Compound, Space group, System, Method, Result, lab value
PbSiO4, Pmn21, -, PBE, calculated lowest direct bandgap 0.342 eV, -
TaMoC2, P4/mmm, -, r2SCAN, elastic constant C13 170.4 GPa; elastic constant C33 675.7 GPa; elastic constant C44 163.8 GPa; Poisson's ratio from the Hill-averaged bulk and shear moduli 0.258; longitudinal wave speed cL in a polycrystal 7.225 km/s; vt (polycrystal) 4.128 km/s, -
YMn2GeC, Cmcm, FM state, PBEsol, magnetic moment 0.52 μ_B/atom, -
rock-salt YSb, -, -, LDA, average volume per atom 27.8 Å³ per atom, volume = 29.28 Å³/atom (diffraction)
ordered PbS0.25Se0.5Te0.25, Pm, -, rev-vdW-DF2, average volume per atom 30.4 Å³ per atom, -
ThCo2Sn2, P4/nmm, spins antiparallel between neighbouring (110) planes, rVV10, density of states N(E) averaged over approximately EF ± 0.2 eV 0.889 states/eV per atom; spin polarisation near the Fermi level 3.71 %; largest local spin magnetic moment μ_spin 0.660 Bohr magnetons, -
Cu5As, R32, -, PBE, calculated band gap 0.00 eV, -
Si4Ge3C, P-43m, -1% uniaxial strain along [111], PBE, average volume per atom 18.5 Å³ per atom, -
ordered Si0.5Ge0.5, P3m1, uniaxially strained by -1.5% along [1-100], PET-OMAD-S (machine-learned potential), energy difference ΔE with respect to the unstrained lattice 1.704 meV per atom; axial stress under uniaxial loading (tensile positive) -1.762 GPa, -
CsSnI2Br perovskite, P4/mmm, uniaxially strained by -1% along [100], PBEsol, lattice constant c 5.755 Å; density ρ 4.463 g/cm³; average nearest-neighbor distance 3.221 Å; distance from iodine to the closest atom in its first coordination shell 3.059 Å; longest I–X distance (X = first-shell neighbor) 3.093 Å; average lateral strain 0.069 %, -
ZnWO3, R-3c, -, PBEsol, average volume per atom 10.5 Å³ per atom, -
ordered Ga0.5Al1.5O3, Cm, uniaxially strained by +1% along [100], PET-MAD-S 1.6+D3(BJ) (machine-learned potential), energy difference ΔE with respect to the unstrained lattice 0.594 meV per atom; axial stress under uniaxial loading (tensile positive) 1.977 GPa, -